Simulation summary

crystal	space group	case	theory	remark	result	experiment
Ga5AlSb6	Pm	neutral Ga antisite on the Sb site (Ga_{Sb}) (site 3 of 6), calculated in a cell of 24 atoms	HSE06	-	theoretical widest gap near the Fermi level 0.411 eV; theoretical gap between filled and empty levels 0.000 eV	-
K3LaF6	C2/m	Ti substituting for La (Ti_{La}), 1/4 substitution	DD-RSH-CAM	doubtful	theoretical widest gap near the Fermi level 8.617 eV	-
AgCNS	C2/c	Se substituting for S, 1 in 8	HISS	doubtful: the cell isn't fully relaxed	theoretical widest gap near the Fermi level 4.022 eV; theoretical gap between filled and empty levels 4.022 eV	AgCNS (C2/c): band gap = 3.4 eV (powder, nanostructure, diffuse reflectance)
wurtzite-derived Mg2PN3	-	Sb substituting for Mg (Sb_{Mg}), 1/16 substitution	r2SCAN	-	theoretical widest gap near the Fermi level 0.938 eV; theoretical gap between filled and empty levels 0.938 eV	undoped Mg2PN3 (Cmc21): band gap = 5.0 eV (powder, diffuse reflectance)
Sr2ZnAsBi	P-1	-	HSE06	-	theoretical widest gap near the Fermi level 0.598 eV; theoretical gap between filled and empty levels 0.598 eV	-
MgZn5SeTe5	P3m1	-	HSE06	-	theoretical widest gap near the Fermi level 2.366 eV; theoretical gap between filled and empty levels 2.366 eV	-
CsBeBr3	R3m	-	PBEsol	-	theoretical widest gap near the Fermi level 4.248 eV; theoretical gap between filled and empty levels 4.248 eV	-
K2ZnTe2	C2/c	neutral Te antisite on the Zn site (Te_{Zn}), calculated in a cell of 30 atoms	TASK	-	theoretical widest gap near the Fermi level 1.395 eV; theoretical gap between filled and empty levels 1.395 eV	undoped K2ZnTe2 (Ibam): band gap = 3.0 eV (powder, optical)
In5GaN6	R3	O substituting for N (O_{N}) (site 4 of 4), 1/12 substitution	HSE06	-	theoretical widest gap near the Fermi level 0.394 eV; theoretical gap between filled and empty levels 0.000 eV	-
Ga3Al10Zn2P6As9	P1	close pair	r2SCAN	-	theoretical widest gap near the Fermi level 1.665 eV; theoretical gap between filled and empty levels 0.000 eV	-
Zn2BiSbO6	R-3	N substituting for O (N_{O}), 1/18 substitution	r2SCAN+D3(BJ)	doubtful: the moment doesn't fit the electron count, so bands are partly filled on this k-mesh	theoretical widest gap near the Fermi level 1.925 eV; theoretical gap between filled and empty levels 0.000 eV	-
hexagonal InGaO3	P63/mmc	P substituting for Ga, 1 in 6	PBEsol	-	theoretical widest gap near the Fermi level 1.156 eV; theoretical gap between filled and empty levels 0.000 eV	undoped InGaO3 (β-Ga2O3 type, C2/m): band gap = 3.3 eV (approximate)
Ga7NP2As4	P1	Se substituting for As (site 4 of 4), 1 in 8	SOGGA11	-	theoretical widest gap near the Fermi level 0.204 eV; theoretical gap between filled and empty levels 0.000 eV	-
MgHg2ZnS4	P3m1	-	r2SCAN	-	theoretical widest gap near the Fermi level 0.775 eV; theoretical gap between filled and empty levels 0.775 eV	-
Al2B3N5	Imm2	-	HISS	-	theoretical widest gap near the Fermi level 5.249 eV; theoretical gap between filled and empty levels 5.249 eV	-
MnIn2GeO6	R3	-	r2SCAN	-	theoretical widest gap near the Fermi level 0.808 eV; theoretical gap between filled and empty levels 0.377 eV	-
NaAg2BiBr6	R3	Pt substituting for Na (Pt_{Na}), 1/4 substitution	HSE06	-	theoretical widest gap near the Fermi level 0.638 eV; theoretical gap between filled and empty levels 0.000 eV	-
B1 gallium(III) nitride	-	-	HSE12	-	theoretical widest gap near the Fermi level 2.405 eV; theoretical gap between filled and empty levels 2.405 eV	GaN (2H, P63mc): band gap = 3.39 eV (direct)
MgZn2Se3	I-4m2	-	AM05	-	theoretical widest gap near the Fermi level 1.644 eV; theoretical gap between filled and empty levels 1.644 eV	-
Ba2YTaO6	I4/m	Ca substituting for Y, 1 in 4	HSE06	-	theoretical widest gap near the Fermi level 4.981 eV; theoretical gap between filled and empty levels 0.000 eV; net spin moment of the cell 1 μB; largest spin moment on one atom 0.070 μB	undoped Ba2YTaO6 (Fm-3m): band gap = 4.6 eV (powder, diffuse reflectance)
BaMg2Bi2	I4/mmm	neutral Ba vacancy (V_{Ba}), calculated in a cell of 45 atoms	vdW-DF3-opt2	-	theoretical widest gap near the Fermi level 0.308 eV; theoretical gap between filled and empty levels 0.000 eV	-
In3GaSe2S2	P3m1	As substituting for S (site 4 of 4), 1 in 12	r2SCAN+rVV10	doubtful: the moment doesn't fit the electron count, so bands are partly filled on this k-mesh	theoretical widest gap near the Fermi level 0.628 eV; theoretical gap between filled and empty levels 0.000 eV	-
Ga3Al4N7	R-3m	Zn substituting for Al (Zn_{Al}) (site 2 of 2), x_Zn = 6.25%	r2SCANh	-	theoretical widest gap near the Fermi level 3.087 eV; net spin moment of the cell 1 μB; largest spin moment on one atom 0.154 μB	-
GeSiO4	Pmmm	F substituting for O (next to 3 Ge), 1 in 32	AM05	-	theoretical widest gap near the Fermi level 2.696 eV; theoretical gap between filled and empty levels 0.000 eV	-